Calculations on Bi4 Cu3 La3 (I4̄3d) (-1% uniaxial strain along [110]) with DFT (PBEsol) yield a volume of 24.5 A^3/atom.
In the lab, unstrained KNbO3 (P4mm) shows a volume of 12.98 Å³/atom (diffraction). Calculations on cubic KNbO₃ (+3% uniaxial strain along [001]) with DFT (PBEsol) yield a volume of 12.9 A^3/atom.
Calculations on Al7 Ti3 (C2/m) (-1.2% biaxial strain in the (001) plane) with DFT (PBEsol) yield a volume of 15.3 A^3/atom.
With DFT (PBEsol), we obtain for CoAgCu6 (P2/m) a volume of 11.9 A^3/atom.
With MACE-MPA-0 (machine-learned potential), we obtain for Ag3 As2 O8 Sc1 (C2/m) a volume of 14.2 A^3/atom.
With MACE-MPA-0 (machine-learned potential), we obtain for Nb3 Pt4 (I4/mmm) a volume of 16.8 A^3/atom.
With MACE-MPA-0+D3(BJ) (machine-learned potential), we obtain for Li2MgCdSb2 (P-4m2) a volume of 23.3 A^3/atom.
With mBEEF, we obtain for Co1 Ni1 Ru4 Ta2 (P4/mmm) (-1% uniaxial strain along [001]) a volume of 13.3 A^3/atom.
Experimentally, CaGe2O5 (P-1) at ambient pressure has a volume of 11.35 Å³/atom (diffraction). With rigid-ion Morse (force field), we obtain for CaGe2O5 (P-1) (at 6 GPa) a volume of 11.2 A^3/atom.
With DFT (PBEsol), we obtain for W3Pd2 (I4/mmm) (+3% biaxial strain in the (110) plane) a volume of 15.2 A^3/atom.
Calculations on Al1 Lu2 Nb1 O7 (Cm) with DFT (PBEsol) yield a volume of 14.1 A^3/atom.
Calculations on B1 Ga2 Mn2 Y2 (C2/m) (+0.5% biaxial strain in the (100) plane) with r2SCAN meta-GGA yield a volume of 16.8 A^3/atom.
Calculations on C1 Ca6 Mg2 N1 (P4/mmm) (at 2 GPa) with BLYP yield a volume of 25.7 A^3/atom.
Calculations on Te1 Ti2 (P6₃/mmc) with mBEEF yield a volume of 19.6 A^3/atom.
Calculations on Co2PdNi4 (I4mm) with MACE-MPA-0 (machine-learned potential) yield a volume of 11.7 A^3/atom.
With rVV10, we obtain for Fe3 Sn1 Te2 (P6₃/mmc) a volume of 21.6 A^3/atom.